Simulation summary

r²SCAN+rVV10 predicts that SbTe2 (space group C2/m) has a volume of 33 Å³ per atom.

r2SCAN meta-GGA gives radium nickel manganese oxide (RaNiMn2O6) (space group Cm) a volume of 14 Å³ per atom.

DFT (PBE) gives ZrSiSe (space group P4/nmm) a volume of 19 Å³ per atom. When ZrSiSe (P4/nmm) is measured, the volume is 18.30 Å³/atom (diffraction).

r2SCAN meta-GGA gives strontium samarium carbide (SrSm3C) (space group Pm-3m) a volume of 30 Å³ per atom.

r2SCAN meta-GGA predicts that strontium nickel gallium phosphide (SrNi5GaP2) (space group Cmcm) has a volume of 14 Å³ per atom.

r²SCAN+rVV10 predicts that thallium scandium hafnium sulfide (TlScHfS4) (space group Cmc2_1) has a volume of 22 Å³ per atom.

r2SCAN meta-GGA predicts that Mn2(BO3)(CO3) (space group P-1) has a volume of 10 Å³ per atom.

r²SCAN+rVV10 gives lithium thallium indium fluoride (LiTl2InF6) (space group Fm-3m) a volume of 14 Å³ per atom.

r²SCAN+rVV10 predicts that YC2O4Br3 (space group C2/m) has a volume of 23 Å³ per atom.

r²SCAN+rVV10 gives K2ZnBr4 (space group P21/m) a volume of 32 Å³ per atom. In experiments on K2ZnBr4 (P21/m), the volume is 33.26 Å³/atom (291 K, diffraction).

r²SCAN+D4 predicts that (PSCl3)(SCl3)(PCl6) (space group P3m1) has a volume of 32 Å³ per atom.

r2SCAN meta-GGA predicts that intermetallic Sc2MnPt (space group Fm-3m) has a volume of 18 Å³ per atom.